DFT results

formula & symmetry & case & functional & result & lab value \\
\hline
La3S4 & R-3m & - & r2SCAN+rVV10 & volume per atom 28.3 Å³ per atom & La3S4 (I-43d): volume 23.76 Å³/atom (diffraction) \\
dimorphite (tetraarsenic trisulfide) & - & - & r2SCAN+D3(BJ) & volume per atom 26.4 Å³ per atom & volume 26.08 Å³/atom (diffraction) \\
tetragonal Cu₈W & #139 & - & PET-OMat-S (machine-learned potential) & formation energy per atom 0.20 eV per atom & - \\
trigonal sulphur & #154 & biaxial ε∥ = +3%, (112̄0) plane & GW (G0W0 from r2SCAN) & calculated band-gap energy 3.77 eV & unstrained S (Fddd): band gap 2.65 eV (298 K) \\
monoclinic C₂₉H₂₃OP & #9 & - & rVV10 & volume per atom 10.0 Å³ per atom & volume 10.57 Å³/atom (273 K, diffraction) \\
tetragonal Co₄VGe₆ & #121 & - & DFT (r2SCAN) & spin polarization around the Fermi energy 38.24 %; largest atomic spin magnetic moment 2.553 μ_B & - \\
cubic GaZnRuIr & #216 & ε_biax = +2% in the (110) plane, all other strains zero & DFT-PBEsol & mean density of states in a window of roughly ±0.2 eV centred on EF 0.979 states/eV per atom; average electron speed at the Fermi level 4.188 10⁵ m/s; E_strained − E_unstrained 16.36 meV/atom; average in-plane stress (tensile positive) 9.562 GPa & - \\
monoclinic PdV₅ & #12 & biaxial ε∥ = -2.25%, (001) plane & DFT (r2SCAN) & mean density of states in a window of roughly ±0.2 eV centred on EF 0.810 states/eV per atom; average in-plane stress (tensile positive) -7.519 GPa & - \\